First-principles data

K$_2$MgGeSe$_3$S (#8) / GGA-PBEsol / incompressibility: 25 GPa
LaSb$_2$O$_4$Br (#123) / MACE-MPA-0 (machine-learned potential) / second-order elastic constant C$_{11}$: 153.4 GPa / second-order elastic constant C$_{12}$: 85.21 GPa / second-order elastic constant C$_{13}$: 39.09 GPa / second-order elastic constant C$_{33}$: 102.8 GPa / second-order elastic constant C$_{44}$: -30.36 GPa
CdGa$_4$P$_4$Se (#160) / GGA-PBEsol / directionally averaged hole effective mass (harmonic mean): 0.220 m_e
intermetallic Hf$_3$TiIn (#44), uniaxial ε_[100] = +3%, ε$_⊥$ = 0 / GGA-PBEsol (remark: without LO-TO splitting) / highest Γ-point phonon frequency: 208 cm⁻¹
hafnium oxide (Hf$_2$O) (#164), using the Ti$_2$O cell parameters / r²SCAN / N(E) within ~0.2 eV of E$_F$: 0.182 states/eV per atom / ⟨v$_F$⟩: 7.530 10⁵ m/s / intraband plasma frequency ω$_p$ (isotropic average): 4.949 eV / in-plane Drude plasma frequency: 4.211 eV / ħω_p,c: 6.166 eV / direction-averaged ρλ: 16.20 10⁻¹⁶ Ω m²
Cu2CdGeS2Se2 (Fmm2), -2.4% biaxial strain in the (001) plane / CAM-B3LYP / volume: 21.5 Å^3/atom
cesium gallium selenide (CsGaSe$_2$) (#15) / r²SCAN (remark: doubtful) / CBM effective mass: 0.69 m_e
KRb3Sr4Bi4 (I4mm, #107) / optPBE-vdW / ΔH$_f$: -0.74 eV/atom
ordered FeSn$_{0.5}$Ge$_{0.5}$ (#225), using the Fe$_2$AlGe cell parameters / GGA-PBEsol / ⟨d$_{NN}$⟩: 2.450 Å / mean Sn-site bond distance (CN = 8): 2.450 Å
osmium ruthenium arsenide (OsRuAs$_4$) (#10) / r²SCAN / ΔH$_f$: -0.39 eV/atom
B$_3$AlSb$_3$As (#38), under 1.5 GPa pressure / SevenNet-l3i5 (machine-learned potential) / volume: 19.4 Å^3/atom
delafossite silver gallate (#166), +2.25% shear deformation between [1$\bar{1}$00] and [11$\bar{2}$0] / HSE / theoretical minimum direct band gap: 3.457 eV; vs observed: unstrained AgGaO2 (Pna21): band gap 2.19 eV (powder)
strontium magnesium zinc fluoride (SrMgZn$_2$F$_8$) (#65), +2.4% biaxial strain parallel to (001) / GGA-PBEsol / volume: 13.5 Å^3/atom
barium molybdenum oxide (Ba$_3$MoO$_6$) (#148) / HSE / theoretical band gap: 3.84 eV
beryllium lead zinc telluride (Be$_2$PbZnTe$_4$) (#156) / r²SCAN+D3(BJ) / volume: 28.4 Å^3/atom
intermetallic PdAgSn$_4$ (#123) / GGA-PBEsol / N(E) within ~0.4 eV of E$_F$: 0.453 states/eV per atom